At the r²SCAN level, Ti3SiN4 [Pm-3m] shows a volume per atom of 9.4 Å^3/atom.
At the r2SCAN+U level, Mn3V2O8 [Cmce] shows a volume per atom of 11.9 Å^3/atom. In experiments on it, the volume is 11.96 Å³/atom (153 K, diffraction).